Calculated properties

A neutral W_Ta center in rhombohedral Ta₃W (R-3m) (periodic cell with 32 atoms) was studied in r2SCAN, where its density of states within about 0.4 eV of the Fermi level equals 1.012 states/eV per atom.
A Sn_Mn center in L21 MnCo₂Al (1 in every 8 substituted) was studied in BEEF-vdW, where its density of states within about 0.4 eV of the Fermi level equals 0.687 states/eV per atom, its spin polarisation near the Fermi level equals 49.06 %, its net spin moment of the cell equals 29.33 μB and its largest spin moment on one atom equals 2.848 μB.
orthorhombic SrFeGa₄ (Pmma) was studied in r2SCAN, where its density of states within about 0.4 eV of the Fermi level equals 0.401 states/eV per atom, its spin polarisation near the Fermi level equals -34.69 % and its largest spin moment on one atom equals 1.923 μB.
A neutral Hf vacancy (11-fold site) in Hf6NiTe2 (P31m) (27-atom cell) was studied in r2SCAN, where its density of states within about 0.4 eV of the Fermi level equals 0.610 states/eV per atom.
Within LDA, monoclinic Mg₅In₂Ga (C2/m) is found to have a density of states within about 0.4 eV of the Fermi level of 0.359 states/eV per atom.
Within r2SCAN, rhombohedral La₂Ru₃Ni (R-3m) is found to have a density of states within about 0.4 eV of the Fermi level of 0.850 states/eV per atom.
cubic TaAl₇ (Fm-3m) was studied in BEEF-vdW, where its density of states within about 0.4 eV of the Fermi level equals 0.611 states/eV per atom.
Within r2SCAN, HgCu4P2 (C2/m) (remark: doubtful: the cells may differ in a second way, such as a distortion that only some of them made, so their differences needn't come from the stated change) is found to have a density of states within about 0.4 eV of the Fermi level of 0.407 states/eV per atom.
A Ga_Au center in purple plague (AuAl₂) (12.5% Ga doping) was studied in HSE06, where its density of states within about 0.4 eV of the Fermi level equals 0.228 states/eV per atom.
Within HSE06, a neutral Pd_Au center in tetragonal Mg₂PdAu₄Zn (P4/mmm) (periodic cell with 32 atoms) is found to have a density of states within about 0.4 eV of the Fermi level of 0.259 states/eV per atom.
Within r2SCAN, a neutral v_Ta center in tetragonal TaSn₂ (I4/mcm) (periodic cell with 24 atoms) is found to have a density of states within about 0.4 eV of the Fermi level of 0.566 states/eV per atom.
An Ag_Rh center in tetragonal W₂RhCo (I4/mmm) (1 in every 8 substituted) was studied in PBEsol, where its density of states within about 0.4 eV of the Fermi level equals 0.647 states/eV per atom.
A Bi_Cu center in tetragonal Cu₆MnO₈ (I4/mmm) (1 in every 12 substituted) was studied in r2SCAN, where its density of states within about 0.4 eV of the Fermi level equals 0.249 states/eV per atom.
Within r²SCAN+rVV10, ScNi9In2 (R-3m) is found to have a density of states within about 0.4 eV of the Fermi level of 0.927 states/eV per atom, a spin polarisation near the Fermi level of -39.65 % and a largest spin moment on one atom of 0.474 μB.
Within LDA, a neutral Pd vacancy in YPdAl5 (P4/mmm) (28-atom cell) is found to have a density of states within about 0.4 eV of the Fermi level of 0.339 states/eV per atom.
A Mn_Rh center (site 1 of 2) in tetragonal IrRh₃ (I4/mmm) (1 in every 24 substituted) was studied in r²SCAN+rVV10, where its density of states within about 0.4 eV of the Fermi level equals 1.117 states/eV per atom, its spin polarisation near the Fermi level equals 0.12 % and its largest spin moment on one atom equals 3.742 μB.
Within HISS, a Hg_Al center (site 1 of 5) in tetragonal TiAl₃ (I4/mmm) (8.33% Hg doping) is found to have a density of states within about 0.4 eV of the Fermi level of 0.316 states/eV per atom.
Within TM, an As_Cu center in orthorhombic La₂Cu₂O₅ (Pbam) (1 in every 8 substituted) is found to have a density of states within about 0.4 eV of the Fermi level of 0.203 states/eV per atom.
Within PBEsol, a Ta_Sr center in cubic SrGeO₃ (1 in every 8 substituted) is found to have a density of states within about 0.4 eV of the Fermi level of 0.056 states/eV per atom.
An In_Al center in tetragonal YGaAl₂ (P4/mmm) (1 in every 16 substituted) was studied in HISS+SOC, where its density of states within about 0.4 eV of the Fermi level equals 0.288 states/eV per atom.
Within PBEsol, orthorhombic FeB (Cmcm) is found to have a density of states within about 0.4 eV of the Fermi level of 0.786 states/eV per atom, a spin polarisation near the Fermi level of -51.58 % and a largest spin moment on one atom of 1.167 μB. Experimentally, FeB (Pnma) has an ordered moment of 1.1 μB (for Fe, 4 K, magnetisation).
A Ti_V center (5-fold site) in tetragonal V₄N₃ (I4/mmm) (1 in every 20 substituted) was studied in BEEF-vdW, where its density of states within about 0.4 eV of the Fermi level equals 0.655 states/eV per atom.
A neutral v_Pd center (4-fold site) in hexagonal YPd₃Al₂ (P6₃/mmc) (periodic cell with 36 atoms) was studied in r²SCAN+SOC, where its density of states within about 0.4 eV of the Fermi level equals 0.434 states/eV per atom.
GdOs2Si2 (I4/mmm) was studied in PBEsol, where its density of states within about 0.4 eV of the Fermi level equals 0.601 states/eV per atom, its spin polarisation near the Fermi level equals -8.07 % and its largest spin moment on one atom equals 7.006 μB.